Simulation summary

Calculations on cubic Cu3AsS4 (P-43m, no. 215) with r2SCAN+D4 yield a calculated Eg of 0.00 eV. Experimentally, Cu3AsS4 (Pmn21) has a band gap of 1.24 eV.

With TASK, we obtain for trigonal MnCdSe2 (P-3m1, no. 164) (SL with (m, n) = (1, 1)) a calculated Eg of 1.24 eV.

Calculations on hexagonal ZnCoPd6 (P-6m2, no. 187) (SL with (m, n) = (1, 1)) with GGA-PBEsol yield a calculated Eg of 0.00 eV.

With MS2, we obtain for orthorhombic ordered Hf0.5Zr0.5Ge2 (Amm2, no. 38) (SL with (m, n) = (1, 1)) a calculated Eg of 0.00 eV.

With B1WC, we obtain for orthorhombic ordered MgSe0.5S0.5 (Pmc2_1, no. 26) (SL with (m, n) = (1, 1)) a calculated Eg of 3.96 eV.

With PBEsol+SOC, we obtain for tetragonal Sr2Ag2Pd2ZnGe3 (P-4m2, no. 115) (SL with (m, n) = (1, 1)) a calculated Eg of 0.00 eV.

Calculations on trigonal Ga4TeSeS2 (P3m1, no. 156) (SL with (m, n) = (1, 1)) with HSE06+D3 (remark: doubtful: the cell isn't fully relaxed) yield a calculated Eg of 1.21 eV.

Calculations on cubic Ni3Sb (Pm-3m, no. 221) with GGA-PBEsol yield a calculated Eg of 0.00 eV.

Calculations on tetragonal WIr4 (I4/m, no. 87) with r2SCAN-L yield a calculated Eg of 0.00 eV.

Calculations on monoclinic TaNb2In (P2/m, no. 10) (SL with (m, n) = (1, 1)) with HSE06 yield a calculated Eg of 0.00 eV.

Calculations on SrNi3 (R-3m) with MS-PBEl yield a calculated Eg of 0.00 eV.

Calculations on monoclinic InAl2NAsP (Pm, no. 6) (SL with (m, n) = (1, 1)) with HSE12s yield a calculated Eg of 0.33 eV.

With r2SCAN+D3(BJ), we obtain for Ru4SiGe (Pmc21) (1 + 1 superlattice) a calculated Eg of 0.00 eV.

With HISS, we obtain for tetragonal Zr2PtCo3Ge4 (P-4m2, no. 115) a calculated Eg of 0.00 eV.

Calculations on a 2D sheet of MgSnSi2O6 (two monolayers in the same orientation, tin above magnesium) with HSE06+D3 (remark: doubtful: two programs disagree under rev-vdW-DF2) yield a calculated Eg of 2.33 eV.

Calculations on tetragonal Sc6Ru4FeCo (P4/mmm, no. 123) (SL with (m, n) = (1, 1)) with HISS yield a calculated Eg of 0.00 eV.

Calculations on a sheet of HfSSe (two layers, parallel, Se over S) with r2SCAN+D3(BJ) yield a calculated Eg of 1.07 eV.

With GGA-PBEsol, we obtain for orthorhombic ordered Mo0.5W0.5Cr5 (Pmmm, no. 47) (SL with (m, n) = (1, 1)) a calculated Eg of 0.00 eV.

Calculations on tetragonal PbTiO3 (P4mm) with HSE06 yield a calculated Eg of 3.16 eV.

With HSE06, we obtain for tetragonal BaAu3Ga (I4mm, no. 107) a calculated Eg of 0.00 eV.

Calculations on cubic W3Sn (Pm-3n, no. 223) with r²SCAN yield a calculated Eg of 0.00 eV.

With HSE06, we obtain for UOTe (P4/nmm) (remark: doubtful) a calculated Eg of 0.00 eV. Experiment gives it a band gap of 0 eV (a metal, no gap).

Calculations on monoclinic HfTiO (P2/m, no. 10) (SL with (m, n) = (1, 1)) with HSE06 yield a calculated Eg of 0.00 eV.

Calculations on zincblende boron monophosphide (F-43m, no. 216) with HSE06 yield a calculated Eg of 1.97 eV. As measured, it has a band gap of 2.0 eV (adamantine, 300 K).

Calculations on tetragonal MnFeNi4Ga2 (P4/mmm, no. 123) with HSEsol yield a calculated Eg of 0.00 eV.

Calculations on tetragonal Sr3MgSe4 (P4/mmm, no. 123) with LDA yield a calculated Eg of 1.69 eV.

Calculations on tetragonal ordered Mg0.5Zn0.5Se (P-42_1m, no. 113) (SL with (m, n) = (2, 2)) with GLLB-SC yield a calculated Eg of 3.66 eV.

Calculations on tetragonal CoRuCuAl2 (P4mm, no. 99) (SL with (m, n) = (1, 1)) with HSE06 yield a calculated Eg of 0.00 eV.

Calculations on AlB2-type yttrium disilicide with HSE06 yield a calculated Eg of 0.00 eV. Experiment gives YSi2 (phase not stated) a band gap of 0 eV (metallic, no gap).

Calculations on a 2D sheet of SnZnS2 with r2SCAN+rVV10 yield a calculated Eg of 1.05 eV.

With HSE06, we obtain for HfTiNb4 (C2/m) (2 + 2 superlattice) a calculated Eg of 0.00 eV.

Calculations on tetragonal Y6HfTiO2 (P4/mmm, no. 123) (SL with (m, n) = (1, 1)) with LDA yield a calculated Eg of 0.00 eV.